Computed values

WC gives Fe6Ge2Si [P-62m] an E_f of -0.2 eV atom⁻¹.
DFT (PBEsol) predicts that Gd3MgO [R-3m] has a cell length a of 6.803 Å and a length of lattice vector c of 8.361 Å.
DFT (r2SCAN) gives BaCa2Mg9 [C2/m] a cell length a of 10.87 Å, a b lattice parameter of 6.280 Å and a length of lattice vector c of 10.74 Å.
hybrid DFT (HSE06) predicts that the (001) surface of GaP [P42/mnm] (5.8 Å film) has a surface energy σ of 0.8 J m-2. Measurements on GaP (F-43m) find a surface energy of 2 J/m² (single crystal, (111) face, indentation bend fracture).
SG4 predicts that the neutral point defect V_{Mo} (site 1 of 3) in Mo3Se7TaTe [P3m1] (36-atom simulation cell) has a density of states within about 0.4 eV of the Fermi energy of 0.402 states/eV per atom.
hybrid DFT (HSE06) gives MgO3Zn2 (010) [Cc] (slab thickness = 9.6 Å) a calculated Eg of 3.4 eV. Measurements on MgO3Zn2 (alloy, P63mc) find a band gap of 3.99 eV (film, optical transmission).
hybrid DFT (HSE06) gives Bi3Se2Te2 (110) [C2/m] (slab thickness = 8.3 Å) a calculated smallest valence-to-conduction band gap at the same k-point of 0.305 eV.
HSEsol+SOC gives C4HfW3 [C2/m] a density of states within about 0.2 eV of the Fermi energy of 0.262 states/eV per atom.
DFT (r2SCAN) gives Ni substituting for Ta in Ta3Sn [Pm-3n] (1 in 24) a substitutional energy of 0.3 eV.
DFT (PBEsol) predicts that MgBi2O4 [C2/m] has a calculated largest gap near EF of 1.992 eV and a calculated gap between the highest occupied and lowest unoccupied levels of 1.992 eV.
DFT (r2SCAN) gives the (11-20) surface of Ti4CuGaN2 [P-6m2] (4.4 Å film) a work function of 3.5 eV.
hybrid DFT (HSE06) predicts that the point defect Ag_{Mg} in wurtz-stannite Cu2MgS4Si (sublattice concentration 1/4) (remark: doubtful: it includes the strain energy of another functional's geometry) has a substitutional energy of 3.4 eV.
rVV10 gives a neutral Br vacancy (site 2 of 2) in Ga2PbBr6 [R3] (36-atom cell) a net magnetic moment of the simulation cell (spin only) of 1 Bohr magnetons and a maximum atom-resolved spin moment of 0.176 Bohr magnetons.
hybrid DFT (HSE06) predicts that CHf3SiTa [Aem2] has a density of states within about 0.4 eV of the Fermi energy of 0.316 states/eV per atom.
BLYP predicts that the neutral point defect V_{Mg} (next to 1 In and 11 Mg) in InMg8 [I4/mmm] (27-atom supercell, Mg-rich conditions) (remark: doubtful: it includes the strain energy of another functional's geometry) has an E_f of 0.5 eV.
r2SCAN+SOC predicts that the neutral point defect V_{Nb} (site 3 of 3) in Ir7Nb5 [Pmm2] (24-atom simulation cell) has a density of states within about 0.4 eV of the Fermi energy of 0.813 states/eV per atom.
MVS predicts that the (101) surface of MnFeAl [P4/nmm] (10.7 Å film) has a density of states within about 0.2 eV of the Fermi energy of 0.766 states/eV per atom, a spin polarisation in the vicinity of the Fermi level of -39.82 % and a maximum atom-resolved spin moment of 3.671 Bohr magnetons.
PET-OMAD-S (machine-learned potential) predicts that Cd substituting for Au in Au2ZnGa2 [P63/mmc] (1 in 12) has a substitutional energy of 0.8 eV.
DFT (LDA) predicts that BGa2P3 (010) [Cm] (slab thickness = 16.3 Å) has an E_vac − E_VBM of 5.3 eV.
DFT (PBEsol) gives the neutral point defect V_{Nb} in Al2NbTi [P4/mmm] (vs. pure elements, 32 atoms/cell) an E_f of 1.7 eV.
r2SCAN+SOC gives La substituting for Sr in Sr2Pt3AgAl4 [P-4m2] (1 in 8) a density of states within about 0.4 eV of the Fermi energy of 0.524 states/eV per atom.
GFN1-xTB (tight binding) gives SnSi4Ge5 [R3m] a density of states within about 0.4 eV of the Fermi energy of 0.086 states/eV per atom.
DFT (r2SCAN) gives Na substituting for Ca in Ca4AlSn3 [C2/c] (1 in 16) (remark: doubtful) a density of states within about 0.4 eV of the Fermi energy of 0.223 states/eV per atom.
mBEEF predicts that the (100) surface of InTeS [Cmcm] (7.8 Å film) (remark: doubtful) has a density of states within about 0.2 eV of the Fermi energy of 0.329 states/eV per atom.
PET-OMat-S (machine-learned potential) gives molybdenum dinitride (11-20) [P-6m2] (slab thickness = 5.8 Å) a surface energy σ of 2.5 J m-2.
BEEF-vdW gives the point defect Sn_{Pb} (site 3 of 3) in Hf3O12Pb4Ti [Pm] (sublattice concentration 1/8) (remark: doubtful: it includes the strain energy of another functional's geometry) a substitutional energy of 0.2 eV.
DFT (LDA) predicts that Sb substituting for Se (site 2 of 3) in monoclinic As2Se3 [P21/c] (1 in 24) has a net magnetic moment of the simulation cell (spin only) of 1 Bohr magnetons and a maximum atom-resolved spin moment of 0.659 Bohr magnetons.
hybrid DFT (HSE06) predicts that the point defect In_{Bi} (next to 1 Bi, 6 Ca and 1 Zn) in Bi3Ca2Zn2 [P-1] (sublattice concentration 1/12) has a density of states within about 0.4 eV of the Fermi energy of 0.136 states/eV per atom.
WC gives hP6-tungsten diboride (10-10) (slab thickness = 10.1 Å) a density of states within about 0.2 eV of the Fermi energy of 0.228 states/eV per atom.
HSEsol predicts that KO6Pb2Ru (010) [P21/c] (slab thickness = 9.4 Å) has a density of states within about 0.2 eV of the Fermi energy of 0.061 states/eV per atom and a maximum atom-resolved spin moment of 1.493 Bohr magnetons.
DFT (LDA) gives a neutral O interstitial in Cd3Zn4S4Se3 [R3m] (42-atom cell, from the pure elements) (remark: doubtful: it includes the strain energy of another functional's geometry) an E_f of -0.2 eV.
DFT (PBEsol) gives the point defect C_{Se} in zinc monoselenide (C doping level: 6.25%) (remark: doubtful: the moment doesn't fit the electron count, so bands are partly filled on this k-mesh) a net magnetic moment of the simulation cell (spin only) of 0.590 Bohr magnetons and a maximum atom-resolved spin moment of 0.132 Bohr magnetons.